Simulation summary

ordered AlAs$_{0.25}$Sb$_{0.75}$ (Cm)
functional: SevenNet-0 (machine-learned potential)
volume per atom: 28 Å³ per atom

thortveitite-type indium disilicate
functional: revPBE
remark: doubtful: it includes the strain energy of another functional's geometry
ΔH$_{f}$: -2.0 eV atom⁻¹

Heusler LuCu$_{2}$In(110) slab (Fm$\bar{3}$m), 9.3 Å thick film
functional: GGA-PBE
average DOS within approximately ±0.2 eV of the Fermi level: 0.522 states/eV per atom

ordered Zn$_{0.75}$Cd$_{0.25}$O (Pm$\bar{3}$m)
functional: GGA-PBE
θ$_{D}$^el: 418.7 K

spinel magnesium orthosilicate, $\mathrm{Sn_{Si}}$, sublattice concentration 1/8
functional: PBEsol0
calculated widest band gap in the vicinity of the Fermi level: 6.249 eV
calculated HOMO-LUMO gap: 6.249 eV
experiment: undoped Mg2SiO4 (forsterite, Pnma): band gap 8.7 eV (300 K, normal-incidence specular reflectance)

NbMnGe (P-62m)
functional: r²SCAN
calculated band gap: 0.0 eV

3R-LaCuO$_{2}$, $\mathrm{Y_{La}}$, sublattice concentration 1/8
functional: GGA-PBEsol
lattice parameter a: 3.781 Å
c-axis length: 16.82 Å
average nearest-neighbor distance at the 6-coordinate dopant site: 2.306 Å
relative change in volume per atom: -1.885 %

ordered MnSe$_{0.5}$Te$_{0.5}$ (R3m)
functional: GGA-PBEsol
remark: not the ground state
lowest optical phonon frequency at Γ (imaginary shown as negative): 36.92 1/cm

Tl$_{3}$SbS$_{3}$ (R3m)
functional: r²SCAN
lattice parameter a: 9.678 Å
c-axis length: 7.514 Å
experiment: a = 9.519, c = 7.364 Å (diffraction)

BeNi (Pm-3m), (110) surface, 3.7 Å film
functional: GGA-PBEsol
remark: doubtful
E$_{vac}$ − E$_{F}$: 5.1 eV

LiAg, slab cut parallel to the (110) plane, thickness ≈ 13 Å, Ti substituted for the outermost Li
functional: GGA-PBE
net magnetization: 0.1 μB/atom

SnSiGe4C6 (Cm)
functional: r²SCAN
ΔH$_{f}$: 0.3 eV atom⁻¹